First-principles data

formula  space group  case  theory  result  experiment
RbAlSe2  I4/mcm, tetragonal  -  PBEsol  lowest optical-branch frequency at the BZ center (negative for an imaginary mode) 57.12 cm⁻¹; ε_∞ (isotropic average) 4.926; average κ_L at room temperature 2.364 W m⁻¹ K⁻¹; κ_L perpendicular to c at room temperature 1.029 W m⁻¹ K⁻¹; lattice thermal conductivity in the c direction at room temperature 5.034 W m⁻¹ K⁻¹; orientation-averaged phonon thermal conductivity at room temperature for isotopically pure material 2.393 W m⁻¹ K⁻¹  -
As4S5  P21/m, monoclinic  -  MACE-MPA-0+D3(BJ) (machine-learned potential)  lowest optical-branch frequency at the BZ center (negative for an imaginary mode) 24.16 cm⁻¹  -
Na2BiInS4  P2/m, monoclinic  -  PBEsol  lowest optical-branch frequency at the BZ center (negative for an imaginary mode) 61.54 cm⁻¹; ε_∞ (isotropic average) 7.377; n_∞ (orientational average) 2.716  -
InAlO3  R32, rhombohedral  -  PBEsol  lowest optical-branch frequency at the BZ center (negative for an imaginary mode) 148.6 cm⁻¹; ε_∞ (isotropic average) 4.178; average κ_L at room temperature 8.418 W m⁻¹ K⁻¹; κ_L perpendicular to c at room temperature 8.569 W m⁻¹ K⁻¹; lattice thermal conductivity in the c direction at room temperature 8.115 W m⁻¹ K⁻¹; orientation-averaged phonon thermal conductivity at room temperature for isotopically pure material 8.424 W m⁻¹ K⁻¹  -
Cu2CdIn2Se5  Cm  -  MACE-MPA-0+D3(BJ) (machine-learned potential)  lowest optical-branch frequency at the BZ center (negative for an imaginary mode) 32.30 cm⁻¹  -
Al4PAs2Sb  R3m, rhombohedral  +2% uniaxial strain along [0001]  PBEsol  lowest optical-branch frequency at the BZ center (negative for an imaginary mode) 48.22 cm⁻¹; average κ_L at room temperature 24.88 W m⁻¹ K⁻¹; κ_L perpendicular to c at room temperature 29.72 W m⁻¹ K⁻¹; orientation-averaged phonon thermal conductivity at room temperature for isotopically pure material 25.06 W m⁻¹ K⁻¹  -
SrCaMg4Si2Sn2  Amm2, orthorhombic  -  r2SCAN  lowest optical-branch frequency at the BZ center (negative for an imaginary mode) 70.79 cm⁻¹  -
ScAl4P3Se3  Pmm2, orthorhombic  -  r2SCAN+D3(BJ)-ATM  lowest optical-branch frequency at the BZ center (negative for an imaginary mode) 45.29 cm⁻¹  -
ordered Sn0.125Si0.875  Cm, monoclinic  +0.8% biaxial strain in the (001) plane  r2SCAN  lowest optical-branch frequency at the BZ center (negative for an imaginary mode) 79.09 cm⁻¹  -
GeSi2  I41/amd, tetragonal  -  PBEsol  lowest optical-branch frequency at the BZ center (negative for an imaginary mode) 94.81 cm⁻¹; average κ_L at room temperature 57.51 W m⁻¹ K⁻¹; κ_L perpendicular to c at room temperature 64.19 W m⁻¹ K⁻¹; orientation-averaged phonon thermal conductivity at room temperature for isotopically pure material 65.64 W m⁻¹ K⁻¹  -
Pb4GeSn3  Cmm2  +2.4% uniaxial strain along [001]  r2SCAN  lowest optical-branch frequency at the BZ center (negative for an imaginary mode) 13.71 cm⁻¹  -
V2Al  Cmcm, orthorhombic  +1% biaxial strain in the (010) plane  PBEsol  lowest optical-branch frequency at the BZ center (negative for an imaginary mode) 149.9 cm⁻¹  -
MgScCu2  Fm-3m  -1% biaxial strain in the (111) plane  HSE06  lowest optical-branch frequency at the BZ center (negative for an imaginary mode) 89.31 cm⁻¹  -
CoNiGeSi3  R3m  +0.8% uniaxial strain along [0001]  SevenNet-l3i5 (machine-learned potential)  lowest optical-branch frequency at the BZ center (negative for an imaginary mode) 86.08 cm⁻¹  -
InGa3P2Sb2  P-4m2, tetragonal  -3% biaxial strain in the (001) plane  HSE06  lowest optical-branch frequency at the BZ center (negative for an imaginary mode) 50.49 cm⁻¹  -
AlNbO4  I-4m2  +2% biaxial strain in the (001) plane  PBEsol  lowest optical-branch frequency at the BZ center (negative for an imaginary mode) 136.0 cm⁻¹; average κ_L at room temperature 11.54 W m⁻¹ K⁻¹; κ_L perpendicular to c at room temperature 13.88 W m⁻¹ K⁻¹; lattice thermal conductivity in the c direction at room temperature 6.850 W m⁻¹ K⁻¹; orientation-averaged phonon thermal conductivity at room temperature for isotopically pure material 11.54 W m⁻¹ K⁻¹  unstrained AlNbO4 (C2/m): thermal conductivity = 2 W/(m K) (polycrystal, 90.6% dense, 298 K, laser flash with DSC heat capacity)